DFT results

Within r2SCAN+D3(BJ), W2SeTe3 (space group P3m1) (remark: without LO-TO splitting) is found to have a highest Γ-point phonon frequency of 278 1/cm.
Within SevenNet-0 (machine-learned potential), tetragonal Cd$_{3}$F$_{2}$Br$_{4}$ (space group I4/mmm) (remark: without LO-TO splitting) is found to have a highest Γ-point phonon frequency of 423 1/cm.
Within MACE-MPA-0+D3(BJ) (machine-learned potential), orthorhombic KLaZr$_{2}$O$_{6}$ (space group Pmm2) (remark: without LO-TO splitting) is found to have a highest Γ-point phonon frequency of 770 1/cm.
rhombohedral BiNiO$_{3}$ (space group R3c) was studied in GGA-PBEsol (remark: without LO-TO splitting), where its highest Γ-point phonon frequency equals 543 1/cm.
trigonal GeHfO$_{4}$ (space group P312) was studied in MACE-MPA-0+D3(BJ) (machine-learned potential) (remark: doubtful: it relaxed to a cell whose proportions differ from the given one's by over 8%; without LO-TO splitting), where its highest Γ-point phonon frequency equals 954 1/cm.
Within GGA-PBEsol, cubic AlF$_{3}$ (space group Pm$\bar{3}$m) (remark: without LO-TO splitting) is found to have a highest Γ-point phonon frequency of 660 1/cm.
Within PET-MAD-S 1.6 (machine-learned potential), AgAuCuIn (space group P3m1) (remark: without LO-TO splitting) is found to have a highest Γ-point phonon frequency of 197 1/cm.
Within GGA-PBEsol, K2NiF4-type Ca2SiO4 (space group I4/mmm) (+2% biaxial strain in the (110) plane) (remark: without LO-TO splitting) is found to have a highest Γ-point phonon frequency of 732 1/cm.
trigonal GaAl$_{2}$ (space group P$\bar{3}$m1) (+2.4% biaxial strain parallel to (0001)) was studied in DFT-LDA (remark: doubtful: the k-mesh, or the interpolation on it, may be too coarse; without LO-TO splitting), where its highest Γ-point phonon frequency equals 280 1/cm.
Within SevenNet-l3i5 (machine-learned potential), PNbS4 (space group I-4) (+1% biaxial strain in the (001) plane) (remark: without LO-TO splitting) is found to have a highest Γ-point phonon frequency of 389 1/cm.
Within DFT-LDA, hexagonal GaBNAs (space group P$\bar{6}$m2) (+1% uniaxial deformation along [11$\bar{2}$0]) (remark: without LO-TO splitting) is found to have a highest Γ-point phonon frequency of 918 1/cm.
Within MACE-MPA-0 (machine-learned potential), orthorhombic CaOsS$_{3}$ (space group Pnma) (remark: without LO-TO splitting) is found to have a highest Γ-point phonon frequency of 373 1/cm.
rhombohedral Ta$_{3}$Nb$_{2}$C$_{5}$ (space group R$\bar{3}$m) was studied in PET-OMat-S (machine-learned potential) (remark: without LO-TO splitting), where its highest Γ-point phonon frequency equals 637 1/cm.
Within GGA-PBEsol, cubic Cu$_{4}$OS (space group P$\bar{4}$3m) (+2% strain along the [111] axis, no transverse cell relaxation) (remark: without LO-TO splitting) is found to have a highest Γ-point phonon frequency of 590 1/cm.
monoclinic Pd$_{2}$Ni$_{2}$GeSi$_{3}$ (space group Pm) was studied in MACE-MPA-0 (machine-learned potential) (remark: without LO-TO splitting), where its highest Γ-point phonon frequency equals 342 1/cm.
Within PW91, BaSb2O6 (space group P-31m) (-1.2% biaxial strain in the (0001) plane) (remark: without LO-TO splitting) is found to have a highest Γ-point phonon frequency of 622 1/cm.
Within SevenNet-l3i5 (machine-learned potential), monoclinic Ge$_{2}$Sc$_{2}$STe$_{4}$ (space group Cm) (remark: without LO-TO splitting) is found to have a highest Γ-point phonon frequency of 256 1/cm.
cubic ZnHfF$_{6}$ (space group Fm$\bar{3}$m) was studied in SevenNet-l3i5 (machine-learned potential) (remark: without LO-TO splitting), where its highest Γ-point phonon frequency equals 655 1/cm.
tetragonal MgZnO$_{2}$ (space group P$\bar{4}$m2) was studied in GGA-PBE (remark: without LO-TO splitting), where its highest Γ-point phonon frequency equals 517 1/cm.
Within MACE-MPA-0 (machine-learned potential), tetragonal La$_{2}$ScGaO$_{6}$ (space group P4/mmm) (remark: without LO-TO splitting) is found to have a highest Γ-point phonon frequency of 711 1/cm.
Within r²SCAN, tetragonal TiRuIrAl (space group P4mm) (+1.2% biaxial strain parallel to (110)) (remark: without LO-TO splitting) is found to have a highest Γ-point phonon frequency of 400 1/cm.
W2Al3 (space group Fmmm) was studied in PET-OMAD-S (machine-learned potential) (remark: without LO-TO splitting), where its highest Γ-point phonon frequency equals 349 1/cm.
anti-La2O3-type Mg$_{3}$Sb$_{2}$ (+1.6% uniaxial deformation along [0001]) was studied in PET-OMat-S (machine-learned potential) (remark: without LO-TO splitting), where its highest Γ-point phonon frequency equals 236 1/cm.
tetragonal PbTiO3 (space group P4mm) (+3% uniaxial strain along [100]) was studied in GGA-PBE (remark: without LO-TO splitting), where its highest Γ-point phonon frequency equals 754 1/cm. As measured, unstrained PbTiO3 (tetragonal, P4mm) has a highest zone-centre phonon of 794 cm⁻¹ (single crystal, A1(LO3) mode, Raman).
K4CdP2 (space group R-3m) (on the lattice of K4ZnP2) was studied in GGA-PBEsol (remark: without LO-TO splitting), where its highest Γ-point phonon frequency equals 366 1/cm. In the lab, unstrained K4CdP2 (R-3m) shows a highest zone-centre phonon of 355 cm⁻¹ (powder, far-infrared absorption).
Within PBE+D3, trigonal Te (space group P3$_{1}$21) (+2.4% equibiaxial strain in (0001), other strain components zero) (remark: without LO-TO splitting) is found to have a highest Γ-point phonon frequency of 127 1/cm. Experiment gives unstrained Te (crystalline tellurium, P3121) a highest zone-centre phonon of 142 cm⁻¹ (Raman scattering).
PbTiTe3 (space group Amm2) was studied in MACE-MPA-0 (machine-learned potential) (remark: doubtful: it relaxed to a cell whose proportions differ from the given one's by over 8%; without LO-TO splitting), where its highest Γ-point phonon frequency equals 216 1/cm.
Within DFT-LDA, tetragonal InBN$_{2}$ (space group P$\bar{4}$m2) (+1.5% strain along the [110] axis, no transverse cell relaxation) (remark: without LO-TO splitting) is found to have a highest Γ-point phonon frequency of 884 1/cm.
rhombohedral SnSi$_{3}$ (space group R3m) (at the lattice parameters of GeSi$_{3}$) was studied in GFN1-xTB (tight binding) (remark: without LO-TO splitting), where its highest Γ-point phonon frequency equals 512 1/cm.
Within PBEsol+D3(BJ), a two-dimensional (2D) nanosheet of In$_{2}$TeSe (remark: without LO-TO splitting) is found to have a highest Γ-point phonon frequency of 222 1/cm.
wurtzite MgTe (+1.5% biaxial strain parallel to (0001)) was studied in PBE+D3(BJ) (remark: without LO-TO splitting), where its highest Γ-point phonon frequency equals 260 1/cm.
Within SevenNet-l3i5 (machine-learned potential), orthorhombic ZrSi$_{2}$CGe$_{2}$ (space group Imm2) (remark: without LO-TO splitting) is found to have a highest Γ-point phonon frequency of 800 1/cm.